Crystal & Symmetry & Method & B$_0$ [GPa] & experiment \\
\hline
Ca$_4$SnTe$_5$ & C2/m & DFT (r2SCAN) & 41 & - \\
Ca2AsI & R-3m & r2SCAN+rVV10 & 36 & - \\
Ba$_6$Mn$_5$O$_{15}$ & R32 & r2SCAN+U & 104 & - \\
Na$_7$Ca$_2$Pd & P4/mmm & DFT (r2SCAN) & 12 & - \\
Nb3C2H & Immm & DFT (r2SCAN) & 255 & - \\
Ag2InAlTe4 & I-4 & r2SCAN+rVV10 & 47 & - \\
Ni$_{11}$Ge$_2$O$_{16}$ & P$\bar{1}$ & r2SCAN+U & 196 & - \\
CaPt$_2$Be$_2$ & I4/mmm & DFT (r2SCAN) & 92 & - \\
Mg$_3$TiO$_4$ & I4/mmm & r2SCAN+U & 165 & - \\
Cu$_3$Ga$_2$VO$_6$ & P6$_3$/mcm & r2SCAN+U & 169 & - \\
YRhGe & Pnma & DFT (r2SCAN) & 127 & - \\
SrAu4Zn & P-6m2 & DFT (r2SCAN) & 95 & - \\
SrAl$_{12}$O$_{19}$ & P6$_3$mc & DFT (r2SCAN) & 206 & - \\
Li$_2$BaGeS$_4$ & I$\bar{4}$2m & DFT (r2SCAN) & 43 & - \\
Sc$_2$Hf$_4$C$_7$ & I4/mmm & DFT (r2SCAN) & 200 & - \\
Ti$_4$SiN$_3$ & P$\bar{3}$m1 & DFT (r2SCAN) & 233 & - \\
Tl$_2$SnTeS$_2$ & Cmcm & r2SCAN+rVV10 & 26 & - \\
Ti$_2$InC & R$\bar{3}$m & DFT (r2SCAN) & 135 & Ti2InC (211 MAX phase, hexagonal, P63/mmc): bulk modulus 148 GPa (powder, 300 K, high-pressure synchrotron XRD in DAC) \\
TiTe & P4/nmm & r2SCAN+D4 & 46 & - \\
TiVO$_3$ & C2/m & r2SCAN+U & 151 & - \\
Sn$_2$GeO$_6$ & P4$_2$/mnm & DFT (r2SCAN) & 220 & - \\
LiAl$_3$B$_8$ & P6/mmm & DFT (r2SCAN) & 161 & - \\
Sn3Ge4Si & I-42m & r2SCAN+rVV10 & 63 & - \\
Pt$_4$AsS$_7$ & P2/m & DFT (r2SCAN) & 59 & - \\
LiBAs & P-3m1 & DFT (r2SCAN) & 45 & - \\
Li$_3$CaHf$_{12}$N$_{16}$ & Im$\bar{3}$m & DFT (r2SCAN) & 251 & - \\
CsLi3Mg3Bi2Se2 & I-4m2 & r2SCAN+rVV10 & 27 & - \\
Mg$_2$Si$_5$As$_8$ & P$\bar{4}$ & DFT (r2SCAN) & 58 & - \\
ZnGeSe$_3$ & I$\bar{4}$2d & r2SCAN+rVV10 & 44 & - \\
HfZrAlSi & Amm2 & DFT (PBEsol) & 135 & - \\
Ba2Ni2Ag & P-3m1 & DFT (r2SCAN) & 26 & - \\
olivine Fe$_2$GeS$_4$ & - & DFT (r2SCAN) & 67 & - \\